Within HSE, CuTaMoO6 in R3 is found to have a theoretical direct band gap of 1.54 eV. LiCr15O16 in Pmmm was studied in r²SCAN+U, where its density ρ equals 4.65 g/cm³ and its energy above the convex hull of competing phases equals 142 meV atom⁻¹. Within r²SCAN+rVV10, MoKrI3 in P-31m is found to have a net magnetic moment μ of 0.00 Bohr magnetons per atom. Mo2PdB3 in Cmcm was studied in r²SCAN, where its density ρ equals 8.89 g/cm³, its cohesive energy equals 5.95 eV atom⁻¹ and its density of states at the Fermi energy equals 0.33 per eV per atom. Within HSE, half-Heusler LiCaAs is found to have a theoretical direct band gap of 2.83 eV, a density ρ of 2.75 g/cm³ and an energy above the convex hull of competing phases of 99 meV atom⁻¹. CsAgMnO3 in Pbcm was studied in r²SCAN+U, where its heat of formation equals -1.45 eV atom⁻¹. Within r²SCAN+U, CeU2O6 in C2/c is found to have a heat of formation of -3.73 eV atom⁻¹. Within HSE, NaInF4 in Cmmm is found to have a heat of formation of -2.74 eV atom⁻¹. Within r²SCAN+U, Zn2FeWO6 in P1 is found to have a maximum on-site magnetic moment of 3.41 Bohr magnetons, a saturation magnetization of 0.00 T and a min(E_non-FM) − EFM of -4 meV per magnetic atom. NbTeCl3 in P-1 was studied in r²SCAN+rVV10, where its volume per atom equals 27.2 Å^3/atom. copper(I) selenide in Cmcm was studied in r²SCAN, where its heat of formation equals -0.08 eV atom⁻¹. Measurements on Cu2Se (phase not stated) find a formation enthalpy of -14.5 kcal/mol. Zn2Ru2O7 in P-31m was studied in r²SCAN, where its density ρ equals 4.40 g/cm³, its energy above the convex hull of competing phases equals 184 meV atom⁻¹ and its cohesive energy equals 4.31 eV atom⁻¹. Li2MgGa in Fm-3m was studied in GGA-PBE, where its density ρ equals 2.67 g/cm³, its energy above the convex hull of competing phases equals 34 meV atom⁻¹, its cohesive energy equals 2.04 eV atom⁻¹ and its density of states at the Fermi energy equals 0.31 per eV per atom. Within r²SCAN+rVV10, nickel chromate in Cmcm is found to have a density ρ of 4.35 g/cm³, an energy above the convex hull of competing phases of -90 meV atom⁻¹ and a cohesive energy of 5.03 eV atom⁻¹. CeRh3B in Pm-3m was studied in r²SCAN, where its volume per atom equals 14.9 Å^3/atom. Measurements on CeRh3B (Pm-3m) find a volume of 14.56 Å³/atom (diffraction). Within r²SCAN, germanium disulfide in Fdd2 is found to have a net magnetic moment μ of 0.00 Bohr magnetons per atom. Within r²SCAN+U, Li3Fe5Mo2O10 in P-1 is found to have a density ρ of 5.51 g/cm³ and an energy above the convex hull of competing phases of 24 meV atom⁻¹. LiCuMgS2 in P3m1 was studied in GGA-PBEsol, where its heat of formation equals -1.03 eV atom⁻¹. LaAlF6 in Fm-3m was studied in r²SCAN0, where its volume per atom equals 17.5 Å^3/atom. strontium bromide in Pnnm was studied in HSE, where its theoretical E_gap equals 5.76 eV. Within r²SCAN, KFeTi2O6 in Amm2 is found to have a net magnetic moment μ of 0.00 Bohr magnetons per atom. SrCaPb in Pnma was studied in r²SCAN, where its heat of formation equals -0.76 eV atom⁻¹. LiAlVO4 in Imma was studied in r²SCAN+U, where its theoretical direct band gap equals 1.37 eV. Within r²SCAN+U+rVV10, Cs2CoBr4 in Pnma is found to have a density ρ of 4.15 g/cm³ and an energy above the convex hull of competing phases of -7 meV atom⁻¹.